Calculated properties

Compound; Space group; Functional; Remark; Formation enthalpy [eV atom⁻¹]; experiment
NiSi; P4/nmm; RPA@r²SCAN; -; -0.33; NiSi (Pnma): formation enthalpy -21.41 kcal/mol (298 K)
Ge₃Si₂Sn₃; P3m1; HSE06; -; 0.10; -
Sr2TeI2; P-3m1; rVV10; -; -1.94; -
BaCa₂P₂; P-3m1; SCAN; doubtful: it includes the strain energy of another functional's geometry; -1.34; -
Al₂PtSiSr; I4mm; PBEsol; -; -0.79; -
CuZnGa; P-62m; LDA; doubtful: it includes the strain energy of another functional's geometry; -0.02; -
CdF₆Na₂Zn; Fm-3m; PBEsol; -; -2.32; -
Cd₅PbS₄Te₂; P1; PBEsol+D3(BJ); -; -0.47; -
C₆HfSi₄Zr; Cm; RPA@r²SCAN; -; -0.12; -
SeSn; P6₃mc; TPSS; doubtful: it includes the strain energy of another functional's geometry; -0.42; SeSn (Pnma): formation enthalpy -92 kJ/mol (298 K)
InPt₂SrZn; I-4m2; r²SCAN+SOC; -; -0.73; -
AsCdGeIn₂Sb₃; Cm; HSE06; -; -0.14; -
Mg2BiAsP2; P1; HSE06; -; -0.33; -
TaTi; P2₁/m; HSE06; doubtful: it includes the strain energy of another functional's geometry; 0.09; -
CaGe₂NiSi; I4mm; MS0; doubtful: it includes the strain energy of another functional's geometry; -0.39; -
InO₄V; Pnc2; r²SCAN+D3(BJ)-ATM; -; -2.24; -
Nb2GaC MAX phase; P63/mmc; HSE06; -; -0.69; -
InMnSn; I4mm; HSE06; -; 0.08; -
Sn2CdS2Se; P3m1; PET-MAD-S 1.6 (machine-learned potential); -; -0.51; -
CsTlCu2BrCl3; P1; r2SCAN; -; -1.11; -
Al₄Ru₃Zn; Pmmm; PET-MAD-S 1.6 (machine-learned potential); -; -0.66; -
AgScZr2; P4mm; AM05; -; -0.11; -
KCdI2Br; P4/mmm; rSCAN; -; -1.24; -
CsI₃Pb; I4/mcm; LDA; doubtful: it includes the strain energy of another functional's geometry; -1.28; CsI3Pb (Pnma): formation enthalpy -538.9 kJ/mol, or -1.117 eV/atom (solution calorimetry in DMSO)
MoN₆Zr₅; P-6m2; MS-PBEl; -; -1.33; -
BaLa2Ag3; P4/mmm; r2SCAN; -; -0.24; -
MgZn2O3; Immm; r2SCAN; -; -2.01; -
Ag₂GeMgTe₄; I-42m; HSE06; -; -0.37; -
GeSiSn₂; P-6m2; r2SCAN; -; 0.09; -
La₂Sb₂SiSn₃; Fmmm; PBEsol; -; -0.55; -
CaCd₂Ga₂N₄; Cm; PET-OMat-S (machine-learned potential); -; -0.14; -
BaO₂; Immm; mBEEF; -; -2.15; BaO2 (I4/mmm): formation enthalpy -634.3 kJ/mol, or -2.191 eV/atom (single crystal, 298 K)